First-principles data

compound & space group & case & theory & B$_0$ [GPa] & measured \\
\hline
pyrochlore Lu2Zr2O7 & Fd-3m & - & MACE-MPA-0 (machine-learned potential) & 166 & - \\
orthorhombic Ba$_2$ZrGeO$_6$ & Amm2, #38 & - & MACE-MPA-0 (machine-learned potential) & 107 & - \\
Fe4Ni & Fmmm & - & EAM (force field) & 159 & Fe0.8Ni0.2 (alloy, ε (hcp), P63/mmc): bulk modulus = 171.8 GPa (high-pressure phase, extrapolated to zero pressure, diamond-anvil XRD) \\
monoclinic Ti$_4$Ir$_7$Co & C2/m, #12 & - & PET-OMat-S (machine-learned potential) & 233 & - \\
cubic Se (selenium) & Pm$\bar{3}$m, #221 & - & DFT (PBEsol) & 82 & Se (phase not stated): bulk modulus = 9.1 GPa (measurement temperature between 1 and 300 K) \\
δ′-NbN & P63/mmc & - & DFT (r2SCAN) & 323 & NbN (hexagonal epsilon-NbN, P63/mmc): bulk modulus = 373.3 GPa (ceramic, 300 K, ultrasonic interferometry) \\
rhombohedral Li$_2$TaNbO$_6$ & R$\bar{3}$, #148 & - & SevenNet-0 (machine-learned potential) & 126 & - \\
orthorhombic Mn$_2$Fe$_3$ & Fmmm, #69 & - & MEAM (force field) & 158 & Mn2Fe3 (alloy, Fm-3m): bulk modulus = 123 GPa (293 K, ultrasonic pulse-echo overlap) \\
tetragonal Sc$_3$GaN$_4$ & P4/mmm, #123 & - & DFT (r2SCAN) & 213 & - \\
tetragonal HfZrS$_4$ & I$\bar{4}$m2, #119 & - & PET-OMat-S (machine-learned potential) & 54 & - \\
rutile GeO2 & P42/mnm & at 5 GPa & DFT (PBE) & 232 & GeO2 (rutile, P42/mnm) at ambient pressure: bulk modulus = 258 GPa (K' assumed 7) \\
hexagonal BP (boron phosphide) & P6$_3$/mmc, #194 & - & DFT (LDA) & 76 & BP (F-43m): bulk modulus = 169 GPa \\
tetragonal TiNiCuAl & P4mm, #99 & - & PET-OMat-S (machine-learned potential) & 134 & - \\
Pt3IrSi4 & Pm & - & PET-OMat-S (machine-learned potential) & 187 & - \\
rhombohedral SnSi$_4$C$_5$ & R3m, #160 & - & PET-OMAD-S+D3(BJ) (machine-learned potential) & 199 & - \\
monoclinic Y$_6$ScAlN$_8$ & C2/m, #12 & - & SevenNet-0 (machine-learned potential) & 161 & - \\
tetragonal SrPbSi$_2$O$_6$ & P4/mmm, #123 & - & MACE-MPA-0 (machine-learned potential) & 171 & - \\
cubic Li$_2$PtCd & F$\bar{4}$3m, #216 & - & DFT (r2SCAN) & 73 & - \\
rhombohedral Sb$_7$As & R3m, #160 & - & MACE-MPA-0 (machine-learned potential) & 36 & - \\
tetragonal LiInSe$_2$ (LISe) & P$\bar{4}$m2, #115 & - & MACE-MPA-0+D3(BJ) (machine-learned potential) & 38 & - \\
hexagonal Mg$_2$Pd & P6$_2$22, #180 & - & PET-OMat-S (machine-learned potential) & 65 & - \\
trigonal CSi$_5$ & P3m1, #156 & - & PET-OMat-S (machine-learned potential) & 99 & - \\
monoclinic Bi$_2$TiWO$_8$ & C2, #5 & - & PET-MAD-S 1.6 (machine-learned potential) & 112 & - \\
InAlS3 & P63/mmc & - & SevenNet-l3i5 (machine-learned potential) & 80 & - \\